DFT results

formula & symmetry & case & functional & remark & result & expt. \\
\hline
Al1 I4 Li1 & - & 2D sheet & DFT (LDA) & - & E_vac − E_VBM 5.99 eV & - \\
Mo1 Nb2 Si6 & Immm, orthorhombic & - & DFT-PBE & - & electronic density of states near the Fermi level (within about 0.2 eV) 0.300 states/eV per atom & - \\
Sn5S8Se2 & P-3m1 & P-3m1 order with 10% unlike pairs & MACE-MPA-0+D3(BJ) (machine-learned potential) & - & V/N 22.9 Å³/atom & - \\
1T-HfS₂ & - & (0001) in-plane biaxial strain of -1.5% & PBE+D3(BJ) & - & lattice parameter a 3.544 Å; unit-cell edge length c 5.786 Å; mass per unit volume 6.400 g/cm^3; mean nearest-neighbor separation 2.524 Å; min. S–1NN distance 2.524 Å; largest S–ligand distance in the first coordination shell 2.524 Å & unstrained HfS2 (1T layered, P-3m1): a = 3.63, c = 5.86 Å; unstrained HfS2 (P-3m1): density = 6.03 g/cm³ \\
spinel MgCr₂O₄ & - & constrained to the MgTi₂O₄ lattice & DFT-PBEsol & - & mean nearest-neighbor separation 2.006 Å; mean distance d_avg of the 6 nearest atoms from the Cr site 2.005 Å & - \\
Cs2LiInCl6 & R-3m & +0.8% biaxial strain in the (0001) plane & GLLB-SC & - & computed E_g^dir 6.008 eV & - \\
As1 Ga4 N2 P1 & I4̄2m, tetragonal & (110) in-plane biaxial strain of +1% & DFT-PBEsol & - & V/N 16.1 Å³/atom & - \\
Ba1 Ca1 F4 & P4/mmm, tetragonal & - & DFT (LDA) & - & m_e* 0.61 m0 & - \\
Al2 Hf1 O6 Pb1 & Imm2, orthorhombic & (010) in-plane biaxial strain of -2% & DFT-PBE & - & lattice parameter a 5.340 Å; unit-cell parameter b 7.690 Å; unit-cell edge length c 5.180 Å; mass per unit volume 8.362 g/cm^3; mean nearest-neighbor separation 1.963 Å; min. O–1NN distance 1.873 Å & - \\
Li2 N2 O3 S3 & C2, monoclinic & +2% uniaxial deformation along [100] & DFT (LDA) & doubtful & m_e* 1.20 m0 & - \\
LaH3 & Fm-3m & - & DFT-PBEsol & - & electronic density of states near the Fermi level (within about 0.2 eV) 0.038 states/eV per atom & - \\
C2 Nb1 Si1 & P3m1, trigonal & - & DFT-PBE & - & heat of formation 0.00 eV atom⁻¹ & - \\
In1 S1 & P6₃/mmc, hexagonal & - & DFT-HSE06 & - & computed electronic band gap 1.69 eV & In1 S1 (orthorhombic, Pnnm): band gap = 1.9 eV \\
C11b Cr₂Al & - & - & LAK & - & electronic density of states near the Fermi level (within about 0.2 eV) 0.752 states/eV per atom; mean Fermi speed 3.140 10⁵ m/s & - \\
D03 Fe₃Ga & - & - & DFT-PBEsol & - & mass per unit volume 8.522 g/cm^3; mean nearest-neighbor separation 2.467 Å; lattice parameter a 5.697 Å; mean distance d_avg of the 8 nearest atoms from the Ga site 2.467 Å & a = 5.812 Å \\
Ag2 Au3 Sn1 & C2/m, monoclinic & (001) in-plane biaxial strain of +2.4% & DFT (LDA) & - & V/N 18.0 Å³/atom & - \\
rock-salt NbC & - & - & PET-OMat-S (machine-learned potential) & - & V/N 11.4 Å³/atom & volume = 11.16 Å³/atom (diffraction) \\
Al1 Cl2 P2 Sb1 & P2/m, monoclinic & - & DFT-PBE & - & electronic density of states near the Fermi level (within about 0.2 eV) 0.252 states/eV per atom & - \\
Al1 In1 N2 & Cm, monoclinic & +2.4% (100) biaxial strain, out-of-plane dimension fixed & DFT-PBEsol & - & strain energy 16.32 meV/atom; average of the two in-plane principal stresses (tension taken as positive) 8.603 GPa & - \\
Cd2 O7 Ta2 & Fd3̄m, cubic & - & WC & - & computed electronic band gap 2.01 eV & band gap = 3.35 eV \\
W3MoS6Se2 & P3m1 & -1.5% uniaxial strain along [11-20] & optB88-vdW & - & V/N 18.9 Å³/atom & - \\
TiVO4 & I-4m2 & - & PBEsol+U & - & computed electronic band gap 0.00 eV & - \\
Ga1 Pt1 Y1 & P6̄2m, hexagonal & - & WC & - & electronic density of states near the Fermi level (within about 0.2 eV) 0.672 states/eV per atom & - \\
Cd1 S2 Sn1 & P4mm, tetragonal & under 1 GPa & RPBE & - & electronic density of states near the Fermi level (within about 0.2 eV) 0.143 states/eV per atom & - \\
Co1 Ni2 Pd1 Si8 & Cm, monoclinic & under 6 GPa & GFN1-xTB (tight binding) & - & V/N 14.4 Å³/atom & - \\
W3MoSe8 & Pmm2 & -0.75% biaxial strain in the (010) plane & HSEsol & - & computed E_g^dir 1.555 eV & - \\
Cu2 In1 O4 Sc1 & P2/m, monoclinic & - & DFT-r2SCAN & - & computed electronic band gap 1.69 eV & - \\
In1 Sn1 & R3̄m, rhombohedral & - & MACE-MPA-0 (machine-learned potential) & - & heat of formation 0.02 eV atom⁻¹ & - \\
B2 ZrCo & - & - & DFT-r2SCAN & - & total magnetic moment per atom 0.50 μB per atom & - \\
Al3 As1 In3 P3 Sb2 & Aem2, orthorhombic & - & DFT-r2SCAN & doubtful: the gap is so narrow that the bands may be inverted & directionally averaged hole effective mass (harmonic mean) 0.297 m0 & - \\
Pb & Fd3̄m, cubic & under 1.5 GPa & PET-OMAD-S (machine-learned potential) & - & G_H 7.06 GPa; polycrystalline Young's modulus (Hill) 19.90 GPa; elastic stiffness coefficient c11 41.50 GPa; elastic stiffness coefficient c12 33.58 GPa; elastic stiffness coefficient c44 10.40 GPa; Poisson's ratio ν_H in the Hill approximation 0.408 & Pb (Fm-3m) at ambient pressure: shear modulus = 5.4 GPa (polycrystal, rolled); Pb (fcc, Fm-3m) at ambient pressure: Young's modulus = 16 GPa (298 K), Poisson's ratio = 0.44 (298 K) \\
Cu1 Fe1 Y1 & Imma, orthorhombic & - & DFT-PBE & - & largest Y–ligand distance in the first coordination shell 3.196 Å & - \\